Simulation summary

crystal; space group; case; functional; result; measured
Ag2PbSiO4; I-4; at 16 GPa; PBE0; computed smallest valence-to-conduction band gap at the same k-point 3.199 eV; -
PbBeNa2P2; P3m1, no. 156; -1% biaxial strain in the (0001) plane; HSE06; "computed smallest valence-to-conduction band gap at the same k-point 1.097 eV; total energy per atom referenced to zero strain 2.096 meV/atom; average in-plane stress (tensile positive) -1.428 GPa"; -
Ga2B3N5; Cm, no. 8; +1.5% biaxial strain in the (010) plane; rMS-RPBEl; computed smallest valence-to-conduction band gap at the same k-point 3.618 eV; -
ZrSnTiS6; P-31c, no. 163; -; HSE06; computed smallest valence-to-conduction band gap at the same k-point 1.606 eV; -
C12H32N2O9; C2; -; HSE03; computed smallest valence-to-conduction band gap at the same k-point 6.529 eV; -
BiCsF4; C2, no. 5; -; DD-r2SCANH; computed smallest valence-to-conduction band gap at the same k-point 8.307 eV; -
TiSnO4; I-4m2; -; evGW@r2SCAN; computed smallest valence-to-conduction band gap at the same k-point 5.639 eV; -
SiO2; P21/c; -2.25% biaxial strain in the (100) plane; TASK; computed smallest valence-to-conduction band gap at the same k-point 8.591 eV; unstrained SiO2 (P42/mnm): optical gap = 8.75 eV (single crystal, 290 K, optical absorption threshold)